Simulation summary

beta-InSe (P63/mmc, hexagonal), nanosheet, 2-layer-thick film by HSE06+D3(BJ)-ATM => EA 4.3 eV [lab value: InSe (layered, R3m): electron affinity = 4.45 eV (few layers)]
MnSb2F12 (P-1, triclinic), nanosheet, 1 monolayer by LDA => EA 6.6 eV
YScInN3, (010)-oriented film, thickness ≈ 7 Å, indices referred to the ordered cell, La substituted for the outermost Y by PBEsol => EA 2.3 eV
W2SeTe3 (Pm), sheet, 1 layer by optB88-vdW (remark: doubtful) => EA 4.5 eV
ordered CdS0.5Se0.5 (11-20) (R-3m, rhombohedral), 4.0 Å thick film by PBE => EA 4.3 eV
naumannite (Ag2Se), (100) face, 9.0 Å thick film by HSEsol => EA 4.2 eV
AlCl3 (C2/m), sheet, 2 layers by r2SCAN+D3(BJ) => EA 2.1 eV
MgO, (10-10) film, about 12 Å thick, with Zn for the outermost Mg by PBE => EA 3.6 eV